DFT results

Compound & Space group & measured & Method & Calculated widest gap near the Fermi level [eV] & Calculated gap between filled and empty levels [eV] \\
\hline
CuBS2 & I-42d & optical gap = 3.61 eV (at an unstated temperature, by diffuse reflectance, on a powder) & HSE06 & 2.747 & 2.747 \\